2H-aluminum phosphide by PBEsol → lowest optical phonon at the zone centre (negative if imaginary) 97.84 cm⁻¹, mean electronic relative permittivity 8.409, long-wavelength refractive index (mean over directions) 2.900, birefringence (extraordinary less ordinary index) 0.064 [observed: AlP (F-43m): electronic permittivity = 7.54; AlP (zincblende, F-43m): refractive index = 3 (300 K)]
W2SiC (P4/mmm, #123), using the Ta2SiC cell parameters by PBE (remark: without LO-TO splitting) → highest zone-center phonon 429 cm-1
NaLiTaNbO6 (R3, #146), biaxially strained by +2% in the (10-10) plane by LDA → calculated smallest direct gap 3.067 eV
NaAu2 (Fd-3m) by r2SCAN → lowest optical phonon at the zone centre (negative if imaginary) 54.33 cm⁻¹
Pb3S2Se (P-3m1, #164), uniaxially strained by +1.5% along [11-20], zero transverse strain by PBE → calculated smallest direct gap 0.264 eV
Zr2Ta3N5 (I4/mmm, #139) by AM05 (remark: doubtful: it includes the strain energy of another functional's geometry) → formation energy -1.54 eV/atom
Li2SeO (P63mc, #186), using the Li2SO cell parameters by LDA → density of states within about 0.2 eV of the Fermi level 0.217 states/eV per atom
wurtzite aluminum nitride (P63mc, #186), biaxially strained by -0.5% in the (10-10) plane by PBE → volume 10.6 Å³/atom [observed: unstrained AlN (P63mc): volume = 10.43 Å³/atom (diffraction)]
ordered Sc0.5Al0.5N (P-6m2, #187) by PBEsol → formation energy -1.56 eV/atom
Ga2NP (P-6m2, #187) by r2SCAN+rVV10 (remark: doubtful) → density of states within about 0.2 eV of the Fermi level 0.036 states/eV per atom
SnSiTe (P4/nmm, #129) by rVV10 → formation energy 0.22 eV/atom
Ta2TiVC4 (C2/m), -2% uniaxial strain along [010] by PET-MAD-S 1.6 (machine-learned potential) → volume 10.2 Å³/atom
CoPdSn4 (P4/mmm, #123) by RPBE (remark: without LO-TO splitting) → highest zone-center phonon 170 cm-1
rocksalt yttrium nitride, biaxially strained by -0.8% in the (001) plane by PBE0 → calculated smallest direct gap 2.252 eV [observed: unstrained YN (Fm-3m): smallest direct gap = 1.45 eV (powder, optical absorption edge)]
ordered In0.75Ga0.25Sb (P3m1, #156), biaxially strained by +3% in the (0001) plane by PBEsol → mean in-plane stress, positive in tension 2.529 GPa
ordered InP0.25As0.75 (R3m, #160), +1.2% [11-20] uniaxial strain by r2SCAN → energy relative to the unstrained cell 0.983 meV/atom, uniaxial stress, positive in tension 0.948 GPa
SnSiO4 (Cmmm), +4.5% shear strain between [010] and [100] by PBE0@PBE → calculated band gap 4.77 eV
Ba2Zn3O5 (Immm, #71), at 4 GPa by PBE → lattice constant a 3.608 Å, lattice constant b 4.272 Å, lattice constant c 18.50 Å, density 6.416 g/cm³, mean distance to the nearest neighbour 2.156 Å
cubic lead hafnate (Pm-3m, #221) by PET-MAD-S 1.6 (machine-learned potential) → bulk modulus 177 GPa [observed: PbHfO3 (orthorhombic perovskite, Pbam): bulk modulus = 142 GPa]
titanium dioxide (P3221, #154) by PET-OMat-S (machine-learned potential) → volume 20.2 Å³/atom [observed: TiO2 (P42/mnm): volume = 10.39 Å³/atom (300 K, diffraction)]
InGa4P4Sb (R3m, #160), -0.5% [0001] uniaxial strain by LDA → energy relative to the unstrained cell 0.228 meV/atom, uniaxial stress, positive in tension -0.667 GPa
InVO2Se2 (P-6m2) by PBE+D3(BJ) → formation energy -0.87 eV/atom
Ba2SnPbO6 (P4/mmm, #123) by MACE-MPA-0 (machine-learned potential) → volume 15.6 Å³/atom
HYO2 (Pnma, #62) by PBE → electron effective mass 0.50 m_e